Computed values

At the r2SCAN+U level, ZnCo2O4 (Fd-3m) (remark: the highest of several) shows a longitudinal-optical (LO) phonon frequency at the Brillouin zone center of 724 cm-1.
According to vdW-DF3-opt2, orthorhombic dibarium silicate (No. 62) has a cell volume per atom of 15.8 Å³ per atom. In the lab, Ba2SiO4 (Pnma) shows a volume of 15.84 Å³/atom (diffraction).
According to rev-vdW-DF2, NaBaP3O9 (No. 19) has a cell volume per atom of 14.1 Å³ per atom. Experimentally, it has a volume of 14.02 Å³/atom (diffraction).
According to r2SCAN meta-GGA, Heusler Mn2VGa (Fm-3m) has an energy of cohesion of 3.79 eV per atom.
According to RPBE, orthorhombic palladium diselenide (remark: it relaxed far from the starting structure; the highest polar mode's) has a zone-centre transverse optical phonon frequency of 237 cm-1.
According to r2SCAN-L, enargite-type copper(I) tetrathiophosphate has a ΔE_f of -0.33 eV per atom.
According to revPBE, tetragonal sodium tetrahydroborate (No. 137) has a bulk modulus B of 15 GPa. As measured, it has a bulk modulus of 22.2 GPa (tetragonal).
According to r2SCAN meta-GGA, chalcopyrite AgGaS2 (I-42d) has a ΔE_f of -0.63 eV per atom. Experiment gives it a formation enthalpy of -0.7846 eV/atom (298 K, EMF).
At the DFT (PBEsol) level, hexagonal cupric sulfide shows a cell volume per atom of 16.3 Å³ per atom. When CuS (P63/mmc) is measured, the volume is 16.82 Å³/atom (55 K, diffraction).
At the rVV10 level, zinc-blende ZnSe shows a bulk modulus B of 57 GPa. Experimentally, ZnSe (F-43m) has a bulk modulus of 60 GPa (zincblende).
According to HSE06+D3, hexagonal lutetium manganite (No. 185) has a total magnetic moment per atom of 0.27 Bohr magnetons per atom.
According to PBE0, Ba3Ho2P4S16 (No. 60) (remark: 4f levels left out) has a calculated minimum direct energy gap of 4.20 eV.
At the vdW-DF-cx level, hafnium nickel stannide half-Heusler shows an isotropic modulus of rigidity of 83.3 GPa, an E (polycrystalline average) of 209 GPa, an isotropic Poisson's ratio of 0.251, an elastic stiffness c11 of 263 GPa, an elastic stiffness c12 of 78.3 GPa and an elastic stiffness c13 of 78.3 GPa. As measured, it has a shear modulus of 65.9 GPa (half-Heusler, isotropic polycrystal, printed as c44, RUS), a Young's modulus of 161.1 GPa (half-Heusler, polycrystal, hot-pressed, RUS) and a Poisson's ratio of 0.223 (half-Heusler, polycrystal, hot-pressed).
At the LAK level, orthorhombic dicobalt silicide shows a lattice parameter along the a axis of 4.895 Å, a b-axis lattice constant of 3.784 Å and a unit cell dimension c of 7.170 Å. As measured, it has a = 4.906, b = 3.729, c = 7.09 Å (powder, Guinier X-ray diffraction, on the paper's own axes).
According to r2SCANh, rock-salt AgCl (Fm-3m) has an isotropic modulus of rigidity of 8.88 GPa, an E (polycrystalline average) of 25.1 GPa, an isotropic Poisson's ratio of 0.416, an elastic stiffness c11 of 69.3 GPa, an elastic stiffness c12 of 39.7 GPa and an elastic stiffness c13 of 39.7 GPa. As measured, it has a shear modulus of 7.099 GPa (face centered cubic), a Young's modulus of 20 GPa, a Poisson's ratio of 0.41 (cerargyrite), a C11 of 59.2 GPa (rock-salt, single crystal, 300 K) and a C12 of 36.2 GPa (NaCl type, single crystal, 298 K).
At the DFT (PBE) level, cubic lutetium(III) oxide shows a cell volume per atom of 14.2 Å³ per atom. Experimentally, it has a volume of 14.04 Å³/atom (diffraction).
At the BLYP level, CaB3O3(OH)5·4H2O (P21/c) shows a lattice parameter along the a axis of 8.495 Å, a b-axis lattice constant of 12.488 Å, a unit cell dimension c of 10.829 Å and a ∠(a, c) of 113.24 degrees.
At the DFT-LDA level, perovskite rubidium cobalt trifluoride (remark: the highest polar mode's) shows a zone-centre transverse optical phonon frequency of 429 cm-1.
According to rVV10, eskolaite (chromic oxide) has a ΔE_f of -2.17 eV per atom. In the lab, Cr2O3 (R-3c) shows a formation enthalpy of -1140 kJ/mol (trigonal, 298 K).
According to HSE06 hybrid DFT, B20 PtAl has a lattice parameter along the a axis of 4.872 Å. In experiments on PtAl (P213), a = 4.866 Å (FeSi type).
According to BEEF-vdW, vacancy-ordered double perovskite rubidium hexabromotellurate(IV) has a calculated minimum direct energy gap of 2.32 eV.
According to revTPSS, Re2P (No. 62) has a bulk modulus B of 331 GPa. In the lab, Re2P (Pnma) shows a bulk modulus of 304 GPa (powder).
According to r2SCANh, hexagonal dipalladium silicide has a total magnetic moment per atom of 0.00 Bohr magnetons per atom.
According to PBE+D3, TlTaS3 (No. 62) has a ΔE_f of -0.83 eV per atom.
At the DFT (PBEsol) level, cubic thallium manganese trichloride shows a Mn spin magnetic moment m_s of 4.14 Bohr magnetons. As measured, TlMnCl3 (phase not stated) has an ordered moment of 4.7 μB (for Mn, 4.2 K, neutron diffraction).
According to PBE0, tetragonal barium dioxide (No. 139) has a ΔE_f of -1.94 eV per atom. Measurements on BaO2 (I4/mmm) find a formation enthalpy of -634.3 kJ/mol, or -2.191 eV/atom (single crystal, 298 K).
At the HSE06 hybrid DFT level, gamma-caesium lead iodide (No. 62) shows a calculated electronic band gap of 2.30 eV.
According to AM05, Cs2ZnGe3Te8 (No. 19) has a cell volume per atom of 38.3 Å³ per atom. In the lab, Cs2ZnGe3Te8 (P212121) shows a volume of 35.86 Å³/atom (293 K, diffraction).
At the optB88-vdW level, Be4B (P4/nmm) shows an elastic stiffness c33 of 304 GPa, an elastic stiffness c44 of 171 GPa and an elastic stiffness c66 of 106 GPa.
At the BEEF-vdW level, Li3NiCoMnO6 (No. 5) shows a cell volume per atom of 8.7 Å³ per atom.
At the revPBE+D3 level, niobium(V) fluoride (No. 12) shows a ΔE_f of -2.95 eV per atom. In the lab, it shows a formation enthalpy of -1813.8 kJ/mol (298 K).
At the DFT-LDA level, CeCoIn5 (No. 123) shows a bulk modulus B of 86 GPa. In experiments on it, the bulk modulus is 72.8 GPa.